{"compound": "PtLi₂Si₃(112̄2)", "space_group": "#194", "method": "r²SCAN", "electron work function [eV]": 4.39}
{"compound": "manganese monoboride (MnB)", "space_group": "#141", "system": "(114) face", "method": "r²SCAN", "electron work function [eV]": 4.56}
{"compound": "Ti2Te2S", "space_group": "R-3m", "system": "(0001) surface", "method": "r2SCAN+rVV10", "electron work function [eV]": 4.83}
{"compound": "Pd₅Ba(213̄2)", "space_group": "#191", "method": "r²SCAN", "electron work function [eV]": 3.85}
{"compound": "SnFe₃(211)", "space_group": "#221", "method": "r²SCAN", "electron work function [eV]": 4.29}
{"compound": "L12 lanthanum tristannide(110)", "space_group": "#221", "method": "r²SCAN", "electron work function [eV]": 3.85}
{"compound": "W₇N(100)", "space_group": "#38", "method": "r²SCAN", "electron work function [eV]": 5.71}
{"compound": "Th4OsCSb2", "space_group": "P-3m1", "system": "(10-10) surface", "method": "r²SCAN", "electron work function [eV]": 3.93}
{"compound": "LaSrC₄(112̄)", "space_group": "#12", "method": "r²SCAN", "electron work function [eV]": 2.31}
{"compound": "Ir₂BaSi₂(011)", "space_group": "#14", "method": "r²SCAN", "electron work function [eV]": 2.60}
{"compound": "Ga₈Cu₂Ca(001)", "space_group": "#139", "method": "r²SCAN", "electron work function [eV]": 3.22}
{"compound": "ScHfB4", "space_group": "P6/mmm", "system": "(10-14) surface", "method": "r²SCAN", "electron work function [eV]": 3.97}
{"compound": "Be₃Ni₂Si(011̄2)", "space_group": "#164", "system": "spin polarisation off", "method": "PBEsol", "electron work function [eV]": 5.04}
{"compound": "La4ThPo5", "space_group": "I4/m", "system": "(110) surface", "method": "r²SCAN", "electron work function [eV]": 2.72}
{"compound": "Ru2AlGe", "space_group": "Fm-3m", "system": "(331) surface", "method": "r²SCAN", "electron work function [eV]": 4.58}
{"compound": "Nb4As3Se", "space_group": "P-6m2", "system": "(0001) surface", "method": "PBEsol", "electron work function [eV]": 4.97}
{"compound": "Ca2InS3", "space_group": "P-3m1", "system": "(10-13) surface", "method": "r2SCAN+rVV10", "electron work function [eV]": 4.01}
{"compound": "IrRh₃Sc₄(103)", "space_group": "#139", "method": "r²SCAN", "electron work function [eV]": 3.41}
{"compound": "Re2RhB", "space_group": "Cmcm", "system": "(130) surface", "method": "r²SCAN", "electron work function [eV]": 5.10}
{"compound": "CuBa(0001)", "space_group": "#194", "method": "r2SCAN+rVV10", "electron work function [eV]": 2.59, "measured": "CuBa (P63/mmc): work function = 2.5 eV"}
{"compound": "antifluorite diiridium phosphide(110)", "method": "PBEsol", "electron work function [eV]": 5.09}
{"compound": "RuTiO₄(111)", "space_group": "#14", "method": "r²SCAN", "electron work function [eV]": 6.03}
{"compound": "Ta3Mo4Re2Fe", "space_group": "P4/mmm", "system": "(102) surface", "method": "r²SCAN", "electron work function [eV]": 4.08}
{"compound": "TaNiAl", "space_group": "F-43m", "system": "(110) surface, no spin", "method": "r²SCAN", "electron work function [eV]": 4.35}